Calculated properties

Q: What does DFT-r2SCAN give for V2CH (P-3m1)?
A: The calculated E_gap is 0.00 eV.

Task: estimate the DFT-HSE06 result for indium tellurate (In₂TeO₆) (P4₂/mnm, tetragonal).
Answer: ΔEf -1.38 eV per atom

Task: estimate the strained cells' levels (r2SCAN, without spin-orbit coupling) result for CuScOSe (P4/nmm, tetragonal) (temperature: 600, bands: hse06, carriers: holes, doping: 21).
Answer: DP constant for holes 2.5 eV

Q: What does DFT-r2SCAN give for BaAl₄SnTe₈ (C2, monoclinic)?
A: The shear modulus G is 13 GPa and the tensile modulus is 30 GPa.

Q: What does r2SCAN+rVV10 give for Sr2Mg2Sb3 (C2/m)?
A: The average volume per atom is 31.1 A^3/atom.

Task: estimate the PBEsol, with HSE06's band energies result for KYTe₂ (R3̄m, rhombohedral) (carriers: electrons).
Answer: electron density-of-states effective mass (HSE06) 1.34 m₀

Task: estimate the PBEsol, for the best-conducting or the mean polarisation result for MgAl₂Zr₇N₁₁ (Cm, monoclinic) (wavelength: 555, thickness: 200) (remark: above a zero of ε1 at 1.59 eV that is too damped to count).
Answer: energy ħω_pl of the lowest plasma resonance (highest-conductivity or mean polarisation) 15.60 eV

Q: What does DD-r2SCANH give for Ca2Mg(CO3)3 (P-3c1)?
A: The calculated E_gap is 9.48 eV.

Task: estimate the DFT-r2SCAN result for silica (SiO₂) (C2/m, monoclinic).
Answer: calculated E_gap 7.42 eV
Experimentally, SiO2 (amorphous, fused silica) has a band gap of 8.9 eV.

Task: estimate the r2SCAN+rVV10 result for the (1 0 0) face of silver pertechnetate (AgTcO₄) (I4₁/amd, tetragonal).
Answer: VBM depth below vacuum 6.97 eV

Task: estimate the DFT-r2SCAN result for Ca3CdO4 (Pm-3m).
Answer: compression modulus 123 GPa

Task: estimate the r2SCAN+rVV10 result for NaBeP (P6₃/mmc, hexagonal).
Answer: average volume per atom 16.9 A^3/atom

Q: What does r2SCAN+U give for NiO2 (Pnma) (temperature: 300)?
A: The lattice thermal conductivity along the most conductive direction at 300 K (BTE, r2SCAN+U) is 143.86 W/(m K), the directionally averaged isotopically pure lattice thermal conductivity κ_lat at 300 K from the Boltzmann transport equation with r²SCAN+U is 84.98 W/(m K), the 4-phonon to total scattering rate ratio τ_4ph⁻¹/τ_tot⁻¹ for heat-carrying modes (phonon BTE, r2SCAN+U, 300 K) is 1.9 %, the r2SCAN+U BTE phonon MFP at 50% thermal conductivity accumulation at 300 K is 109.3 nm, the κph,a (300 K, r2SCAN+U BTE) is 32.94 W/(m K) and the lattice thermal conductivity along the b axis at 300 K (BTE, r2SCAN+U) is 59.09 W/(m K).

Q: What does linear response in r2SCAN give for CaPdSi₃ (I4mm, tetragonal) (spin-orbit: if heavy)?
A: The electron-phonon mass enhancement parameter λ is 0.61.

Task: estimate the r2SCAN+rVV10 result for CaPt₂B (P6₂22, hexagonal).
Answer: compression modulus 152 GPa

Q: What does DFT-r2SCAN give for Zr₃SiC₂ (P6₃/mmc, hexagonal)?
A: The ρph(300 K) along the best-conducting direction (r2SCAN, SOC-corrected where applicable) is 29.75 μΩ cm.

Task: estimate the strained cells' stresses (r2SCAN) result for Mg₂HgS₃ (Fdd2, orthorhombic).
Answer: longitudinal elastic constant cl (input to AMSET) 84 GPa

Task: estimate the HSE06 with spin-orbit coupling where it matters, at 300 K result for CsK₂P (P3̄m1, trigonal).
Answer: HSE06 hole DOS mass 9.20 m₀

Task: estimate the r2SCAN+D4 result for 2H-tungsten diselenide (P6₃/mmc, hexagonal).
Answer: lattice thermal conductivity along the a axis at 300 K from the Boltzmann transport equation with r2SCAN 57.11 W/(m K), b-axis lattice thermal conductivity at 300 K from the Boltzmann transport equation with r2SCAN 57.11 W/(m K), κL,c(300 K) from DFT (r2SCAN) + phonon BTE 2.24 W/(m K), four-phonon (4ph) share of scattering among the phonons responsible for heat transport at 300 K from the Peierls–Boltzmann equation in r2SCAN 2.3 %, MFP below which phonons contribute 50% of κ_lat at 300 K (r²SCAN, BTE) 150.2 nm and isotopically pure average lattice thermal conductivity at 300 K (r2SCAN, BTE) 41.69 W/(m K)
As measured, it has a thermal conductivity of 40 W/(m K) (in the basal plane, 295 K, time-domain thermoreflectance) and a thermal conductivity of 2.45 W/(m K) (along c, 295 K, time-domain thermoreflectance).

Task: estimate the DFT-PBEsol result for Li₃Co₄Si₈ (1 1 0) (Pm3̄m, cubic) (spin-restricted).
Answer: E_surf 1.07 J/m2

Task: estimate the DFT-r2SCAN result for PaMgCAs (P4/nmm, tetragonal).
Answer: calculated E_gap 0.81 eV

Q: What does DFT-r2SCAN give for Sn₅SiO₃ (P2₁, monoclinic)?
A: The magnetization M is 0.00 μB per atom.

Q: What does r2SCAN+rVV10 give for thallium monotelluride (TlTe) (R3m, rhombohedral)?
A: The ΔEf is -0.12 eV per atom.
Experimentally, TlTe (I4/mcm) has a formation enthalpy of -45 kJ/mol (at 298 K, by electromotive force measurements).

Q: What does HSEsol give for Zn₂Pt₂SnO₈ (Pnnm, orthorhombic)?
A: The magnetization M is 0.00 μB per atom.